Calculated properties

| formula | symmetry | system | experiment | theory | remark | result |
|---|---|---|---|---|---|---|
| chromium antimonate (CrSbO4) | Cmcm | - | - | SCAN | not the ground state; doubtful | m_e* 0.41 m₀ |
| In2AlAs3 | P3m1 | on the lattice of In2AlSb3 | - | PET-OMat-S (machine-learned potential) | - | shear modulus (VRH average) 22.15 GPa; modulus of elasticity (Hill average) 45.03 GPa; stiffness matrix element C11 44.99 GPa; stiffness matrix element C12 1.57 GPa; stiffness matrix element C13 -0.88 GPa; stiffness matrix element C33 50.15 GPa |
| gamma-copper(I) bromide | F-43m | +1.6% uniaxial strain along [110] | unstrained CuBr (cubic, F-43m): band gap 2.94 eV (300 K, direct) | PBEsol | - | calculated electronic band gap 0.41 eV |
| SrCo2As2 | I4/mmm | +4.5% shear strain between [001] and [110] | - | PBEsol | - | mean nearest-neighbour (NN) spacing 2.464 Å; shortest Co nearest-neighbour distance 2.298 Å; maximum first-shell Co–neighbour separation r_max 2.312 Å |
| PbZnSSe | P3m1 | +3% uniaxial strain along [0001] | - | rev-vdW-DF2 | - | strain energy 0.553 meV per atom; longitudinal stress in uniaxial tension (+) or compression (−) 0.371 GPa |
| In6NP2As3 | P3m1 | - | - | PBEsol | - | cell volume per atom 25.0 Å³ per atom |
| Pb2SnHfO6 | R3m | -4.5% uniaxial strain along [11-20], other dimensions held | - | PBEsol | - | m_e* 0.33 m₀ |
| ordered AlP0.5As0.5 | Pm | - | - | PBE | - | calculated electronic band gap 1.21 eV |
| scandium aluminate perovskite | Pnma | +1.5% uniaxial strain along [001] | ScAlO3 (Pnma): a = 5.232, b = 7.204, c = 4.937 Å (diffraction, on the paper's own axes); unstrained ScAlO3 (perovskite, Pnma): density 4.28 g/cm³ | PBEsol | - | a 5.210 Å; length of lattice vector b 7.175 Å; lattice constant c 4.999 Å; mass density 4.263 g/cm3; mean nearest-neighbour (NN) spacing 1.934 Å; shortest Al nearest-neighbour distance 1.896 Å |
| Ga5AlN6 | R3 | - | - | PET-OMat-S (machine-learned potential) | - | bulk modulus B_0 172 GPa |
| h-ScN | P63/mmc | - | ScN (Fm-3m): bulk modulus 221 GPa (powder, synchrotron XRD in a diamond anvil cell to 53.9 GPa) | r2SCAN | - | bulk modulus B_0 172 GPa |
| Pb2ZrNbO6 | I4mm | - | - | LAK | - | DOS within ~0.2 eV of E_F 0.264 states/eV per atom |
| ordered Cd0.5Hg0.5S | R3m | +1.2% biaxial strain in the (0001) plane | - | HSE06@PBE | - | calculated electronic band gap 0.98 eV |
| BaLu2Ni2O7 | C2/m | - | - | PBE+U | - | a 5.521 Å; length of lattice vector b 19.37 Å; lattice constant c 5.446 Å; cell angle beta (conventional cell) 90.30 degrees |
| Sc2SeTe2 | - | sheet, +3% uniaxial strain in its plane, at right angles to a shortest lattice vector | - | optB88-vdW | doubtful | m_e* 0.58 m₀ |
| MnVO2S2 | Pm | at 8 GPa | - | PBEsol | - | cell volume per atom 11.9 Å³ per atom |